First-principles data

AgInSe2 in R-3m / PBEsol / atomic volume 21.7 Å3/atom [observed: AgInSe2 (I-42d): volume = 27.27 Å³/atom (diffraction)]
cubic CuInF4 in P-43m, no. 215, external pressure of 4 GPa / LDA / atomic volume 15.2 Å3/atom
monoclinic V5S8 in C2/m, no. 12, +1% biaxial strain parallel to (100) / MACE-MPA-0 (machine-learned potential) / atomic volume 16.6 Å3/atom
hexagonal CoIn2 in P6_222, no. 180, external pressure of 7.5 GPa / PET-OMAD-S (machine-learned potential) / atomic volume 16.5 Å3/atom [observed: CoIn2 (Fddd) at ambient pressure: volume = 18.46 Å³/atom (diffraction)]
tetragonal Sr2Pt4AgSb3 in P-4m2, no. 115 / r2SCAN / atomic volume 22.8 Å3/atom
ZnTe in P63/mmc, started as NiAs type / PET-MAD-S 1.6 (machine-learned potential) / atomic volume 23.9 Å3/atom [observed: ZnTe (F-43m): volume = 28.22 Å³/atom (diffraction)]
cubic Ni2GeO4 in Fd-3m, no. 227 / rigid-ion Morse (force field) / atomic volume 10.1 Å3/atom
Pb3TaSn2O9 in P-3m1 / r2SCAN / atomic volume 13.8 Å3/atom
tetragonal LaAg2O4 in I4_1/a, no. 88, -1.5% biaxial strain parallel to (001) / r2SCAN / atomic volume 13.5 Å3/atom
monoclinic Bi2In2Sb2Se9 in C2/m, no. 12 / r2SCAN+D3(BJ) / atomic volume 27.3 Å3/atom
tetragonal Sc2Ti2BiSb in I4mm, no. 107 / r2SCAN / atomic volume 21.6 Å3/atom
tetragonal Ti2Rh in I4/mmm, no. 139, uniaxial strain ε = +1.5% along [001] / PBEsol / atomic volume 14.9 Å3/atom
Pd5AuSn3 in P63/mcm, at 2.5 GPa / vdW-DF2 / atomic volume 19.3 Å3/atom
trigonal NbMo3Se6Te2 in P3m1, no. 156 / rev-vdW-DF2 / atomic volume 22.0 Å3/atom
cubic perovskite NaNbO3 / PBEsol+U / atomic volume 12.2 Å3/atom [observed: volume = 12.24 Å³/atom (diffraction)]
orthorhombic Ta2Nb3Au in Cmmm, no. 65 / r2SCAN+rVV10 / atomic volume 17.6 Å3/atom
orthorhombic Zr2NbSb in Ama2, no. 40 / PBEsol / atomic volume 20.1 Å3/atom
monoclinic Ca4Ni4Al in C2/m, no. 12, +1.5% biaxial strain parallel to (010) / HISS / atomic volume 21.1 Å3/atom
tetragonal ordered LaP0.2Sb0.8 in I4/mmm, no. 139 / PBEsol / atomic volume 32.2 Å3/atom
rhombohedral Fe3AlN4 in R3m, no. 160, +2.4% biaxial strain parallel to (0001) / MACE-MPA-0 (machine-learned potential) / atomic volume 10.4 Å3/atom
orthorhombic ordered In0.25Al0.75P in Amm2, no. 38 / PBEsol / atomic volume 21.6 Å3/atom
InBPSb in P3m1, -2.4% uniaxial strain along [1-100] / MACE-MPA-0 (machine-learned potential) / atomic volume 22.2 Å3/atom
monoclinic Y2Ag2Al3 in C2/m, no. 12 / r2SCAN / atomic volume 20.5 Å3/atom
Ca3Zn2As4 in C2/m / LDA / atomic volume 20.7 Å3/atom
orthorhombic W2VReS8 in Imm2, no. 44 / rev-vdW-DF2 / atomic volume 17.6 Å3/atom
CIN in R3m, at 4 GPa / LDA / atomic volume 18.7 Å3/atom
rhombohedral AuInSTe in R3m, no. 160 / PET-OMat-S (machine-learned potential) / atomic volume 30.2 Å3/atom
orthorhombic ordered CdS0.6Se0.4 in Immm, no. 71 / HSE06 / atomic volume 21.4 Å3/atom
hexagonal CoSn8 in P-62m, no. 189 / PET-OMat-S (machine-learned potential) / atomic volume 25.9 Å3/atom
cubic BaTaO3 in Pm-3m, no. 221 / WC / atomic volume 13.6 Å3/atom
cubic ordered BaW0.5Mo0.5O3 in Fm-3m, no. 225, external pressure of 10 GPa / PET-OMat-S (machine-learned potential) / atomic volume 13.7 Å3/atom
tetragonal SrNi3O4 in P4/mmm, no. 123 / r2SCAN / atomic volume 13.0 Å3/atom